Simulation summary

When potassium hypomanganate (I-42m) is calculated with r2SCAN meta-GGA, the net spin moment is 0.2 μ_B/atom. We ran HSE06 hybrid DFT on Y5ScRh3Pd3 (Imm2) and found that its electronic DOS in a window of about ±0.4 eV centered on the Fermi energy is 0.452 states/eV per atom. When Sr3MgO (Pm-3m) is calculated with r²SCAN+SOC, the electronic DOS in a window of about ±0.2 eV centered on the Fermi energy is 0.708 states/eV per atom. When delafossite ScCuO2 (R-3m) (+4.5% biaxial strain in the (0001) plane, other dimensions held) is calculated with DFT (PBEsol), the strain energy per atom is 39.64 meV/atom and the average in-plane stress (σ_xx + σ_yy)/2 (tensile > 0) is 10.87 GPa. We ran BEEF-vdW on NaSrGeNbO6 (F-43m) and found that its mean atomic volume is 12 Å3/atom. We ran HSE06 hybrid DFT on La2Mn2O5 (Pbam) (+4.5% shear strain between [001] and [010]) and found that its net spin moment is 0.9 μ_B/atom. We ran MACE-MPA-0 (machine-learned potential) on BaLaNO (Pca21) (remark: doubtful: it relaxed to a cell whose proportions differ from the given one's by over 8%) and found that its mean atomic volume is 23 Å3/atom. When TaNbSe (Imma) is calculated with PET-MAD-S 1.6 (machine-learned potential) (remark: doubtful: it includes the strain energy of another functional's geometry), the formation energy is -0.6 eV atom⁻¹. We ran r2SCAN meta-GGA on Ni3Pb4 (C2/m) and found that its electronic DOS in a window of about ±0.2 eV centered on the Fermi energy is 0.540 states/eV per atom. In experiments on unstrained Ti3Sb (Pm-3n), the volume is 17.76 Å³/atom (diffraction). When cubic Ti3Sb (-0.8% biaxial strain in the (001) plane) is calculated with PET-OMat-S (machine-learned potential), the mean atomic volume is 18 Å3/atom. We ran DFT (PBEsol) on Mg3Cd2ZnSe6 (P3m1) and found that its elastic tensor component C13 is 36.90 GPa, its elastic tensor component C33 is 82.17 GPa, its elastic tensor component C44 is 13.46 GPa, its ν_H is 0.362, its longitudinal sound speed in the polycrystalline material is 4.034 km s⁻¹ and its transverse sound velocity v_t of the polycrystalline aggregate is 1.875 km s⁻¹. When Hf2Zr2S7Se (P3m1) is calculated with mTASK, the orientationally averaged effective hole mass (harmonic average) is 0.370 m₀. We ran HSE06 hybrid DFT on calcite-type AlBO3 (R-3c) and found that its computed smallest valence-to-conduction band gap at the same k-point is 8.074 eV and its median photon energy of the optical transitions is 16.09 eV. We ran r²SCAN0 on BaSn2Te3 (P-3m1) (P3m1 order with 17% unlike pairs) and found that its computed band gap is 1.4 eV. We ran r²SCAN+D3(BJ) on NbSnSe4 (C2/m) (on the lattice of NbSnS4) and found that its electronic DOS in a window of about ±0.2 eV centered on the Fermi energy is 0.342 states/eV per atom. We ran r2SCAN meta-GGA on Nb2TiN3 (Immm) (-1.5% biaxial strain in the (100) plane) and found that its electronic DOS in a window of about ±0.2 eV centered on the Fermi energy is 0.417 states/eV per atom, its strain energy per atom is 8.587 meV/atom and its average in-plane stress (σ_xx + σ_yy)/2 (tensile > 0) is -9.151 GPa. When CdH12TeO9 (R3) (at 4.5 GPa) is calculated with r2SCAN meta-GGA, the mean atomic volume is 9 Å3/atom. When Mg3WPt12 (P4/mmm) is calculated with SevenNet-l3i5 (machine-learned potential) (remark: without LO-TO splitting), the ω_max(Γ) is 288 cm-1. When SbSeO (I4/mmm) is calculated with HSE06 hybrid DFT, the computed band gap is 0.5 eV. We ran r2SCAN meta-GGA on CuCrTe2 (R-3m) and found that its mean atomic volume is 28 Å3/atom. When La3ScPt4 (P4/mmm) is calculated with SevenNet-0 (machine-learned potential), the formation energy is -1.1 eV atom⁻¹. When Ga7AlTe3Se5 (P3m1) is calculated with TASK, the computed smallest valence-to-conduction band gap at the same k-point is 1.778 eV. When ZrMnGe (P-62m) (spins parallel) is calculated with MS-PBEl, the mean atomic volume is 17 Å3/atom. We ran r2SCAN meta-GGA on MgIn2Se2Te2 (C2) (-1.2% biaxial strain in the (001) plane) and found that its computed band gap is 1.5 eV.